Simulation summary

Calculations on BiTa2O6F (space group Imma) with r2SCAN yield a calculated energy band gap of 2.81 eV.
Calculations on ilmenite-type TiSnO3 (light: lamp, lifetime: 1, gap: G0W0, bands: semilocal) with G0W0 from r2SCAN, with r2SCAN's spin-orbit correction yield a calculated band-gap energy (Eg) in the PV cell of 2.25 eV. In experiments on it, the band gap is 1.82 eV (powder, diffuse reflectance).
Calculations on AgCd2AlTe4 (space group I-42m) with DD-r2SCANH with spin-orbit coupling yield a DD-r²SCANH direct–fundamental gap difference Eg,dir − Eg of 0.00 eV.
With r2SCAN, we obtain for LiSrCaGe3 (space group Fmmm) a formation enthalpy of -0.62 eV atom⁻¹.
Calculations on Ca2VO3 (space group C2/m) with r2SCAN+U yield a shear modulus of elasticity of 91 GPa and a modulus of elasticity in tension of 222 GPa.
Calculations on potassium difluorophosphate (space group Pnma) with r2SCAN yield a shear modulus of elasticity of 7 GPa and a modulus of elasticity in tension of 18 GPa.
Calculations on TbTiGe (space group I4/mmm) (NM calculation) with r2SCAN yield a mass density of 7.32 g/cm3 and a N(EF) of 1.416 per eV per atom.
Calculations on the (101) surface of Al2CTe (space group I-42d) with r2SCAN+rVV10 yield a surface energy γ of 1.17 J m-2.
With PBEsol, we obtain for Fe3P (space group I-4) (compare: elements) a V_PBEsol of 10.67 A^3/atom, an E_form at the PBEsol level of -0.412 eV atom⁻¹ and a PBEsol max. site moment of 2.05 μ_B. Measurements on Fe3P (I-4) find a formation enthalpy of -39 kcal/mol (298 K).
With r2SCAN+DMFT at 600 K with a fixed double counting and no 4f levels on trivalent Ce, we obtain for CeRuGe5 (space group I4/mcm) a proportion of states on the magnetic ions at the poorer edge of the DMFT band gap, defined as 0 if the gap is absent or set by a broad band of 0.00 %.
Calculations on La2Co2O3Te2 (space group I4/mmm) with r2SCAN yield a shear modulus of elasticity of 40 GPa and a modulus of elasticity in tension of 104 GPa.
Calculations on inverse trirutile V2WO6 with r2SCAN yield a bulk modulus B0 of 223 GPa.
Calculations on RbCr3S5 (space group C2/m) with r2SCAN yield a mass density of 3.78 g/cm3, a ΔE vs. competing phases of -14 meV atom⁻¹ and a cohesive energy of 4.07 eV atom⁻¹.
With r2SCAN, we obtain for Hf3FeCo8 (space group R3m) a magnetic moment of 1.07 μ_B/atom.
With r2SCAN, we obtain for Th2C2Te (space group C2/c) a magnetic moment of 0.00 μ_B/atom.
With r2SCAN, we obtain for ordered InAs0.25P0.75 (space group I-42m) a formation enthalpy of -0.38 eV atom⁻¹.